DFT results

phonons alone in r2SCAN, at 300 K run on rock-salt ZrN (Fm-3m) finished: r2SCAN electron mean free path at 300 K, including any spin-orbit correction = 4.8 nm, phonon-limited electrical resistivity at 300 K = 14.45 μΩ·cm; vs experiment: resistivity 13.6 μΩ cm (rock-salt, bulk, approximate)
r2SCAN+U run on monoclinic NaV(HPO₄)(PO₄) (Pc) finished: heat of formation = -2.29 eV per atom
HSE06 hybrid DFT run on tetragonal ThGeO₄ (I4₁/a) finished: calculated electronic band gap = 6.13 eV
r2SCAN+rVV10 run on 2H-PbI₂ (P-3m1) finished: heat of formation = -0.73 eV per atom; vs experiment: formation enthalpy -175 kJ/mol